{"formula": "ZrMoS4", "sg": "P-6m2", "case": "neutral Zr-on-Mo antisite, 24-atom cell", "xc": "LDA", "remark": "doubtful: the average over energy may be far from the value at the Fermi level itself, and can even change the other way", "average DOS within approximately ±0.4 eV of the Fermi level [states/eV per atom]": 0.414}
{"formula": "Mg2SnSiN4", "sg": "I-4, no. 82", "case": "(100)-oriented surface, 9.4 Å thick layer", "xc": "GGA-PBEsol", "specific surface energy [J/m^2]": 2.9}
{"formula": "Cs2NiF6", "sg": "Fm-3m, no. 225", "case": "(110)-oriented surface, 12.5 Å thick layer", "xc": "GGA-PBE", "VBM depth below vacuum [eV]": 7.2}
{"formula": "CdCl2", "sg": "R-3m, no. 166", "case": "2D sheet, 1-layer-thick film", "measured": "bulk CdCl2 (R-3m): band gap 6.4 eV (single crystal, near-normal-incidence reflectance)", "xc": "HSE06@PBE", "calculated minimum direct energy gap [eV]": 5.312}